| formula | space group | system | theory | remark | result | experimental value |
|---|---|---|---|---|---|---|
| orthorhombic HfGeSiN$_{4}$ | I2$_{1}$2$_{1}$2$_{1}$ | Al at the Si position (Al$_\text{Si}$), 1 of 4 replaced | HSE06 | - | theoretical width of the largest electronic gap close to E$_{F}$ 3.686 eV; theoretical gap between the highest occupied and lowest unoccupied levels 0.000 eV | - |
| rhombohedral In$_{2}$Al$_{5}$P$_{3}$As$_{4}$ | R3m | - | PBEsol | doubtful: it relaxed to a cell whose proportions differ from the given one's by over 8% | theoretical width of the largest electronic gap close to E$_{F}$ 1.159 eV; theoretical gap between the highest occupied and lowest unoccupied levels 1.159 eV | - |
| orthorhombic ZnAlNO | Pca2$_{1}$ | As at the N position (As$_\text{N}$), 1 of 8 replaced | HSE06 | - | theoretical width of the largest electronic gap close to E$_{F}$ 2.603 eV; theoretical gap between the highest occupied and lowest unoccupied levels 2.603 eV | - |
| AgS2 | Cc | Te substituting for S (site 4 of 4), 1 in 24 | LDA | - | theoretical width of the largest electronic gap close to E$_{F}$ 0.903 eV; theoretical gap between the highest occupied and lowest unoccupied levels 0.903 eV | - |
| rhombohedral Ba$_{3}$W$_{2}$O$_{9}$ | R$\bar{3}$c | Hf at the Ba position (Hf$_\text{Ba}$), 1 of 6 replaced | PBEsol | - | theoretical width of the largest electronic gap close to E$_{F}$ 2.421 eV; theoretical gap between the highest occupied and lowest unoccupied levels 0.827 eV | - |
| monoclinic RbNaCuP | P2$_{1}$/m | - | DD-r2SCANH | - | theoretical width of the largest electronic gap close to E$_{F}$ 1.867 eV; theoretical gap between the highest occupied and lowest unoccupied levels 1.867 eV | - |
| orthorhombic BaIn$_{2}$Te$_{4}$ | Cccm | Sb at the Te position (Sb$_\text{Te}$) (site 1 of 2), 1 of 16 replaced | Hartree-Fock | - | theoretical width of the largest electronic gap close to E$_{F}$ 6.484 eV; theoretical gap between the highest occupied and lowest unoccupied levels 6.484 eV | - |
| hexagonal SrCaNI | P6$_{3}$mc | - | r2SCAN+D3(BJ) | - | theoretical width of the largest electronic gap close to E$_{F}$ 2.529 eV; theoretical gap between the highest occupied and lowest unoccupied levels 2.529 eV | - |
| tetragonal Tl$_{2}$ZnSnSe$_{4}$ | I$\bar{4}$2m | - | HSE06 | - | theoretical width of the largest electronic gap close to E$_{F}$ 1.109 eV; theoretical gap between the highest occupied and lowest unoccupied levels 1.109 eV | - |
| KTaN2 | I-42d | O substituting for N, 1 in 16 | BEEF-vdW | - | theoretical width of the largest electronic gap close to E$_{F}$ 2.689 eV; theoretical gap between the highest occupied and lowest unoccupied levels 0.000 eV | undoped KTaN2 (Pbca): band gap = 2.5 eV (powder, diffuse reflectance) |
| trigonal Ga$_{9}$NAs$_{8}$ | P31m | neutral native As interstitial (As$_\text{i}$), 36-site supercell | M05 | - | theoretical width of the largest electronic gap close to E$_{F}$ 1.509 eV; theoretical gap between the highest occupied and lowest unoccupied levels 1.509 eV; total spin moment per cell 1 μ_B; maximum spin magnetic moment on a single atom 0.312 μ_B | - |
| La2NiZnO6 | C2/m | neutral H interstitial, 40-atom cell | MS1 | - | theoretical width of the largest electronic gap close to E$_{F}$ 0.654 eV; theoretical gap between the highest occupied and lowest unoccupied levels 0.246 eV | - |
| orthorhombic Hf$_{3}$ZrO$_{8}$ | Amm2 | neutral O vacancy (V$_\text{O}$) (site 5 of 6), 24-site supercell | evGW0@r2SCAN | doubtful | theoretical width of the largest electronic gap close to E$_{F}$ 2.928 eV | - |
| orthorhombic MgZn$_{3}$Si$_{2}$O$_{8}$ | Imm2 | neutral O vacancy (V$_\text{O}$) (next to 1 Si and 3 Zn), 28-site supercell | HSE06 | - | theoretical width of the largest electronic gap close to E$_{F}$ 2.212 eV; theoretical gap between the highest occupied and lowest unoccupied levels 2.212 eV | - |
| trigonal Mo$_{4}$SSe$_{6}$Te | P3m1 | - | r2SCAN+D3(BJ) | - | theoretical width of the largest electronic gap close to E$_{F}$ 0.352 eV; theoretical gap between the highest occupied and lowest unoccupied levels 0.352 eV | - |
| ScInAl2N4 | P3m1 | neutral Al vacancy (site 1 of 4), 48-atom cell | MN15 | doubtful: the cell, or its vacuum, may be too small for this result | theoretical width of the largest electronic gap close to E$_{F}$ 2.035 eV; theoretical gap between the highest occupied and lowest unoccupied levels 2.035 eV | - |
| berndtite (SnS$_{2}$) | P$\bar{3}$m1 | Li at the Sn position (Li$_\text{Sn}$), x_Li = 16.7% | HISS | - | theoretical width of the largest electronic gap close to E$_{F}$ 0.657 eV; total spin moment per cell 3 μ_B; maximum spin magnetic moment on a single atom 0.405 μ_B | undoped SnS2 (berndtite, P-3m1): band gap = 2.1 eV |
| trigonal Sc$_{8}$Cu$_{8}$PO$_{15}$ | P3m1 | - | HSE06 | - | theoretical width of the largest electronic gap close to E$_{F}$ 2.205 eV; maximum spin magnetic moment on a single atom 0.286 μ_B | - |
| stannite-type Ag$_{2}$ZnSnS$_{4}$ | - | O at the S position (O$_\text{S}$), 1 of 16 replaced | r2SCAN+D3(BJ)-ATM | - | theoretical width of the largest electronic gap close to E$_{F}$ 0.502 eV; theoretical gap between the highest occupied and lowest unoccupied levels 0.502 eV | - |
| cubic Rb$_{2}$CdZnF$_{6}$ | Fm$\bar{3}$m | - | PBEsol | - | theoretical width of the largest electronic gap close to E$_{F}$ 3.217 eV; theoretical gap between the highest occupied and lowest unoccupied levels 3.217 eV | - |
| VTaO4 | C2/m | - | HSE12s | - | theoretical width of the largest electronic gap close to E$_{F}$ 3.895 eV; theoretical gap between the highest occupied and lowest unoccupied levels 3.895 eV; maximum spin magnetic moment on a single atom 1.610 μ_B | - |
| Ag2O3 | Fdd2 | Sc substituting for Ag, 1 in 12 | HSE06 | - | theoretical width of the largest electronic gap close to E$_{F}$ 1.649 eV; theoretical gap between the highest occupied and lowest unoccupied levels 1.649 eV | - |
| triclinic BiTe$_{2}$Br$_{4}$ | P$\bar{1}$ | Sb at the Te position (Sb$_\text{Te}$) (site 2 of 2), 1 of 8 replaced | PBEsol+D3(BJ) | - | theoretical width of the largest electronic gap close to E$_{F}$ 0.502 eV; theoretical gap between the highest occupied and lowest unoccupied levels 0.215 eV | - |
| orthorhombic Ga$_{2}$Al$_{5}$BAs$_{8}$ | Fmm2 | neutral As vacancy (V$_\text{As}$) (site 2 of 4), 32-site supercell | HSE06 | doubtful: a hybrid seldom loses a moment, so this one has probably kept a false state from its start | theoretical width of the largest electronic gap close to E$_{F}$ 1.073 eV; theoretical gap between the highest occupied and lowest unoccupied levels 0.000 eV; total spin moment per cell 0.001 μ_B; maximum spin magnetic moment on a single atom 0.002 μ_B | - |